Simulation summary

Q: What does PBE give for TaAl (space group P4/mmm)?
A: The volume per atom is 16.8 Å^3/atom.

Task: estimate the PBE result for Zr2As2S (space group P-3m1).
Answer: formation energy per atom -0.86 eV per atom

Q: What does PET-OMat-S (machine-learned potential) give for alpha-tin (space group Fd3̄m, #227) (under uniaxial strain of +1% in the [111] direction)?
A: The frequency of the lowest Γ-point optical mode (negative values denote imaginary frequencies) is 175.3 1/cm.

Q: What does PBEsol give for famatinite Cu3SbS4 (space group I-42m) (at 4 GPa) (remark: doubtful)?
A: The e-ph resistivity at 300 K (I ∥ ab) is 78.28 μΩ cm, the c-axis ρ_e-ph at 300 K is 121.1 μΩ cm, the EPC constant λ is 0.272 and the electron mean free path at 300 K is 6.736 nm.

Q: What does PBEsol give for NaAu (space group Fd-3m) (on the lattice of NaIn)?
A: The DOS within ~0.2 eV of E_F is 0.351 states/eV per atom, the ⟨v_F⟩ is 6.464 10⁵ m/s, the orientationally averaged unscreened plasma frequency is 4.413 eV and the ρ_0λ averaged over transport directions is 19.27 10⁻¹⁶ Ω m².

Q: What does r2SCAN0 give for PbFCl-type CaFCl (at 2 GPa)?
A: The computed lowest direct bandgap is 8.305 eV.

Q: What does PBEsol give for NbHfCN (space group P4/mmm, #123)?
A: The elastic tensor component C13 is 120.6 GPa, the elastic tensor component C33 is 607.8 GPa, the elastic tensor component C44 is 147.1 GPa, the orientationally averaged unscreened plasma frequency is 7.445 eV, the free-carrier plasma energy in the ab plane is 7.457 eV and the bare c-axis plasma frequency ω_p,c is 7.420 eV.

Q: What does PBEsol give for nickel monoboride (space group Cmcm, #63) (ε_biax = -1.6% in the (100) plane)?
A: The electrical resistivity at 300 K is 9.4 μΩ cm.
In the lab, unstrained NiB (Cmcm) shows a resistivity of 50 μΩ cm (295 K).